Simulation summary

According to PBEsol+DMFT, neutral antisite Ni on the S sublattice in hexagonal Ta₃NiS₆ in P6₃22, hexagonal (40-atom host supercell) has a largest paramagnetic-state d-shell local moment at long times of 0.619 μB and a max. instantaneous d moment of 1.101 μB.
At the r2SCAN+D3(BJ)-ATM+SOC level, rhombohedral ScHf₄N₅ in R3̄m, rhombohedral shows a density of electronic states g(E) within roughly 0.4 eV on either side of the Fermi level of 0.258 states/eV per atom.
At the PBEsol level, triclinic Mg₈B₃₁Ge in P1, triclinic shows a calculated largest energy gap near the Fermi level of 0.224 eV and a calculated E_LUMO − E_HOMO of 0.000 eV.
At the HSE06 level, tetragonal MgZn₂Se₃ in I4̄m2, tetragonal shows a calculated largest energy gap near the Fermi level of 2.737 eV and a calculated E_LUMO − E_HOMO of 2.737 eV.
At the HSE06 level, Ba3NiS4 in R-3c shows a net magnetization of 0.25 Bohr magnetons per atom.
According to r2SCAN, tetragonal HfTa₅C₆ in P4/mmm, tetragonal has a density of electronic states g(E) within roughly 0.4 eV on either side of the Fermi level of 0.281 states/eV per atom.
At the r2SCAN level, monoclinic In₆AlGa₃P₄As₆ in Pm, monoclinic shows an average volume per atom of 25.1 Å³/atom.
When undoped Sr2SnO4 (Cmce) is measured, the optical gap is 4.6 eV (roughly, at an unstated temperature, by optical absorption). At the WC level, a Ge dopant on an O site (site 1 of 3) in tetragonal Sr₂SnO₄ in P4₂/ncm, tetragonal (1 of 16 replaced) (remark: doubtful) shows a calculated largest energy gap near the Fermi level of 0.509 eV.
According to BEEF-vdW, rhombohedral Zr₆AlO in R3̄, rhombohedral has a calculated bandgap energy of 0.00 eV.
According to LMBJ, a Bi dopant on a Mg site (site 2 of 2) in trigonal Mg₂SiO₄ in P3̄m1, trigonal (1 of 12 replaced) has a net spin magnetic moment per cell of 1 μB and a maximum local spin moment of 0.444 μB.
Experiment gives bulk CaCuO2 (P4/mmm) a band gap of 1.5 eV. According to r2SCAN+D3(BJ)-ATM, orthorhombic CaCuO₂ (001) in Cmcm, orthorhombic (7.7 Å thick) has a calculated bandgap energy of 0.63 eV.
According to PET-OMat-S (machine-learned potential), a neutral Zr vacancy in Zr3Co2Cu3 in P31m (24-atom cell, from the pure elements) has an E_form of 3.35 eV.
According to r2SCAN, a neutral vacancy on the Zn sublattice in tetragonal Hf₅Ru₄Zn in P4/mmm, tetragonal (pure-element reservoirs, 40-atom supercell) has an E_form of 1.70 eV.
According to r2SCAN, a neutral vacancy on the Pd sublattice in hexagonal BaPd₂Ge in P6₃/mmc, hexagonal (pure-element reservoirs, 32-atom supercell) has an E_form of 0.93 eV.
According to HSE06@PBE, hexagonal La₂O₂S (112̄0) (4.0 Å thick) has a calculated direct band gap of 4.108 eV.
According to HSE06, hexagonal Mg₃Y₃PtAgAl in P6̄, hexagonal has a density of electronic states g(E) within roughly 0.4 eV on either side of the Fermi level of 0.484 states/eV per atom.
According to rVV10, Ti2PS2 in R-3m has a bulk modulus of 55 GPa.
According to vdW-DF3-opt2, neutral antisite Sb on the Pd sublattice (site 2 of 5) in tetragonal Sc₃Pd₁₂Sb in P4/mmm, tetragonal (32-atom host supercell) has a density of electronic states g(E) within roughly 0.4 eV on either side of the Fermi level of 0.528 states/eV per atom.
According to HISS, a sheet of TeSe2 in C2 (5 layers) has an electron affinity of 3.73 eV.
According to PBEsol, orthorhombic ZrTiN (010) in Pmmn, orthorhombic (10.3 Å thick) has a calculated bandgap energy of 0.00 eV.
According to HSE12s, a Mn dopant on a Ti site (next to 2 Ge, 2 Mo, 3 Si and 4 Ti) in monoclinic Ti₅Mo₅Ge₃Si₃ in Cm, monoclinic (1 of 10 replaced) has a density of electronic states g(E) within roughly 0.4 eV on either side of the Fermi level of 0.388 states/eV per atom, a spin polarization around the Fermi energy of 3.30 %, a net spin magnetic moment per cell of 4.209 μB and a maximum local spin moment of 4.234 μB.
According to r2SCAN, tetragonal Sc₂Ti₂CBi₂ (001) in I4/mmm, tetragonal (22.3 Å thick) has an average nearest-neighbor distance of 2.425 angstrom, a distance between the top and bottom atomic planes of the slab of 19.66 angstrom and a shortest interatomic distance of 2.136 angstrom.
According to rVV10, a two-dimensional crystal of rhombohedral HfTiSnS₆ in R3, rhombohedral (2L) has an orientationally averaged effective hole mass (harmonic average) of 0.284 m0.
According to PBEsol, a Cu dopant on a Rh site in orthorhombic Ca₂RhPdSn₄ in Amm2, orthorhombic (1 of 4 replaced) has an a-axis length of 7.406 angstrom, a length of lattice vector b of 4.365 angstrom, a length of lattice vector c of 11.00 angstrom, an avg. dopant–NN distance (9 neighbors) of 2.907 angstrom and a per-atom volume change ΔV/V_0 of 0.286 %.